{"compound": "wurtzite AlN", "system": "uniaxially strained by +2% along [0001]", "method": "BLYP", "low-frequency dielectric constant": 9, "lab value": "unstrained AlN (wurtzite, P63mc): static permittivity = 8.5 (300 K)"}
{"compound": "CdK₄As₂", "space_group": "R-3m, rhombohedral", "method": "PBEsol", "volume [Å3/atom]": 38, "lab value": "volume = 38.42 Å³/atom (diffraction)"}
{"compound": "Ti₅HfC₃N₃", "space_group": "Cm, monoclinic", "system": "(100) plane strained biaxially by +3.6%, remaining dimensions unchanged", "method": "PET-MAD-S 1.6 (machine-learned potential)", "E_strain [meV per atom]": 48.05, "mean biaxial stress (tension positive) [GPa]": 18.67}
{"compound": "Co₃Fe₅B₄", "space_group": "Cm, monoclinic", "system": "(010) plane strained biaxially by -2.4%, remaining dimensions unchanged", "method": "LDA", "spin polarization near EF [%]": -12.96, "highest spin magnetic moment among all atomic sites [μB]": 1.444, "E_strain [meV per atom]": 23.88, "mean biaxial stress (tension positive) [GPa]": -20.14}
{"compound": "galena (PbS)", "system": "pressure: 2 GPa", "method": "r2SCAN", "reciprocal of the direction-averaged inverse hole effective mass [m₀]": 0.133, "melting point [K]": 1568, "lab value": "PbS (Fm-3m) at ambient pressure: hole mass = 0.1 m_e (approximate), melting point = 1120 °C"}
{"compound": "TiW₂HfO₈", "space_group": "P2/m, monoclinic", "method": "PBEsol", "DOS within ~0.4 eV of EF [states/eV per atom]": 0.516, "spin polarization near EF [%]": 4.52, "highest spin magnetic moment among all atomic sites [μB]": 0.200}
{"compound": "GeSiO4", "space_group": "I-4m2", "system": "on the lattice of SnSiO4", "method": "mBJ", "remark": "doubtful", "reciprocal of the direction-averaged inverse hole effective mass [m₀]": 4.591}
{"compound": "VHfSi₄", "space_group": "Amm2, orthorhombic", "method": "SCAN", "DOS within ~0.2 eV of EF [states/eV per atom]": 0.551}
{"compound": "Al₃Ni₂Er", "space_group": "P6/mmm, hexagonal", "method": "PBE", "formation energy from the elements [eV per atom]": -0.7}
{"compound": "SmPd2Ga2", "space_group": "I4/mmm", "system": "-1% biaxial strain in the (110) plane", "method": "LDA (VWN)", "net magnetic moment μ [μB per atom]": 1.2}
{"compound": "Ga₄PAs₃", "space_group": "Amm2, orthorhombic", "system": "cell parameters taken from In₄PAs₃", "method": "PET-OMat-S (machine-learned potential)", "lowest Γ-point phonon frequency excluding acoustic modes (imaginary reported as negative) [cm-1]": 65.87}
{"compound": "GeSi₂C₂Sn", "space_group": "Imm2, orthorhombic", "method": "PBE", "DOS within ~0.2 eV of EF [states/eV per atom]": 0.256}
{"compound": "Ga₂AsSb", "space_group": "R3m, rhombohedral", "system": "uniaxially strained by +1.5% along [0001]", "method": "CHGNet 0.3.0 (machine-learned potential)", "E_strain [meV per atom]": 0.567, "uniaxial stress (tension positive) [GPa]": 0.450}
{"compound": "Cs2ThF6", "space_group": "P-62m", "method": "r2SCAN", "mass per unit volume [g cm⁻³]": 5.828, "mean nearest-neighbour distance [Å]": 2.490, "cell parameter a [Å]": 7.209, "c lattice constant [Å]": 3.873, "mean Cs-site bond distance (CN = 9) [Å]": 3.074}
{"compound": "laffittite (HgAgAsS₃)", "system": "-3% (001) biaxial strain", "method": "r2SCAN", "reciprocal of the direction-averaged inverse hole effective mass [m₀]": 1.000, "E_strain [meV per atom]": 9.163, "mean biaxial stress (tension positive) [GPa]": -2.095}
{"compound": "ZnSnTe₂", "system": "isolated sheet, under an in-plane biaxial strain of -1.5%", "method": "PBEsol", "reciprocal of the direction-averaged inverse hole effective mass [m₀]": 0.183, "E_strain [meV per atom]": 3.916, "avg. in-plane σ2D (tension > 0) [N/m]": -0.999}
{"compound": "Zn₆MoV", "space_group": "P4/mmm, tetragonal", "method": "PET-MAD-S 1.6 (machine-learned potential)", "lowest Γ-point phonon frequency excluding acoustic modes (imaginary reported as negative) [cm-1]": 127.3}
{"compound": "Sc6C5N", "space_group": "C2/m", "method": "LDA", "mean Sc-site bond distance (CN = 6) [Å]": 2.282}
{"compound": "Ag4FCl3", "space_group": "P4/mmm", "system": "+1% biaxial strain in the (110) plane", "method": "PBE+D3(BJ)", "theoretical band-gap energy [eV]": 0.6}
{"compound": "InGa3Se2S2", "space_group": "P3m1", "method": "TPSS", "electron band mass [m₀]": 0.14}
{"compound": "Ru₂TaTi", "space_group": "P4/mmm, tetragonal", "method": "PBE+SOC", "DOS within ~0.2 eV of EF [states/eV per atom]": 0.768, "Fermi-surface average of vF [10⁵ m/s]": 3.417}
{"compound": "Sc3GaAlN5", "space_group": "R3m", "system": "on the lattice of Sc3InAlN5", "method": "PBE", "lowest Γ-point phonon frequency excluding acoustic modes (imaginary reported as negative) [cm-1]": 73.96}
{"compound": "ZrHf₂GeO₈", "space_group": "Pmm2, orthorhombic", "method": "PBEsol", "theoretical band-gap energy [eV]": 1.2}
{"compound": "SiO2", "space_group": "I4/mmm", "system": "+1% biaxial strain in the (001) plane", "method": "MACE-MPA-0 (machine-learned potential)", "volume [Å3/atom]": 18, "lab value": "unstrained SiO2 (P3221): volume = 12.57 Å³/atom (diffraction)"}
{"compound": "CoCd2", "space_group": "Fddd", "method": "RPBE", "volume [Å3/atom]": 19}
{"compound": "antiperovskite Fe₃MnN", "system": "uniaxially strained by -1% along [110]", "method": "revPBE", "DOS within ~0.2 eV of EF [states/eV per atom]": 1.141, "spin polarization near EF [%]": -9.43, "highest spin magnetic moment among all atomic sites [μB]": 3.393}
{"compound": "TiBrCl", "space_group": "P4/nmm", "method": "optB86b-vdW", "reciprocal of the direction-averaged inverse hole effective mass [m₀]": 2.424, "highest spin magnetic moment among all atomic sites [μB]": 1.638}
{"compound": "Al₂LuLaO₆", "space_group": "I-42m, tetragonal", "system": "uniaxially strained by +2% along [110]", "method": "r²SCAN0+D4", "theoretical smallest direct gap [eV]": 6.511}
{"compound": "HfGe₂Si₃N₈", "space_group": "C2, monoclinic", "system": "-1% (001) biaxial strain", "method": "PBEsol", "electron band mass [m₀]": 0.45}
{"compound": "Nb₂TaK₃O₉", "space_group": "Cm, monoclinic", "method": "HSE06@PBE", "theoretical smallest direct gap [eV]": 4.189}
{"compound": "HgMgSe₂", "space_group": "R3m, rhombohedral", "method": "RPBE", "volume [Å3/atom]": 31}
{"compound": "HgPbSeTe", "space_group": "P3m1, trigonal", "method": "WC", "volume [Å3/atom]": 35}